With r²SCAN, we obtain for the (112) surface of CoZn3 (space group I4/mmm) a vacuum work function of 4.59 eV.
With r²SCAN, we obtain for the LaNiGe$_{2}$(131) surface (space group Cmcm) (without spin polarization) a vacuum work function of 3.65 eV.
Calculations on the Hf$_{6}$CN$_{2}$(3$\bar{1}$$\bar{2}$1) surface (space group P$\bar{3}$1m) with r²SCAN yield a vacuum work function of 3.50 eV.
With r2SCAN+rVV10, we obtain for the L10 CuAu(110) surface (space group P4/mmm) a vacuum work function of 4.95 eV.
Calculations on the (101) surface of Sc5Rh2Al4 (space group Pbam) with r²SCAN yield a vacuum work function of 3.50 eV.
Calculations on the (20-21) surface of Zr3N (space group P6322) with r²SCAN yield a vacuum work function of 3.05 eV.
Calculations on the ordered Hf$_{0.25}$Zr$_{0.75}$(10$\bar{1}$2) surface (space group P6$_{3}$/mmc) with r²SCAN yield a vacuum work function of 3.52 eV.
With r2SCAN+rVV10, we obtain for the HfMoN(001) surface (space group P4/nmm) a vacuum work function of 3.02 eV.
With r2SCAN+rVV10, we obtain for the (10-1) surface of Ni2GeSi (space group P21/m) (no spin) a vacuum work function of 5.05 eV.
Calculations on the YAgSb$_{2}$(111) surface (space group P4/nmm) with r²SCAN yield a vacuum work function of 4.26 eV.
With r²SCAN, we obtain for the YZrRu$_{2}$(110) surface (space group P4/mmm) a vacuum work function of 3.79 eV.
With r2SCAN+rVV10, we obtain for the TiTaOs$_{2}$(331) surface (space group Fm$\bar{3}$m) a vacuum work function of 4.34 eV.
With r²SCAN, we obtain for the hcp scandium(20$\bar{2}$3) surface a vacuum work function of 3.11 eV. Experimentally, Sc (P63/mmc) has a work function of 3.5 eV.
With r2SCAN+rVV10, we obtain for the (10-11) surface of BaAl5 (space group P6/mmm) a vacuum work function of 3.88 eV.
With r²SCAN, we obtain for the (211) surface of TaBeZn (space group Imma) a vacuum work function of 4.18 eV.
With r²SCAN, we obtain for the BaNi$_{2}$Al$_{5}$(011) surface (space group Immm) (without spin polarization) a vacuum work function of 2.33 eV.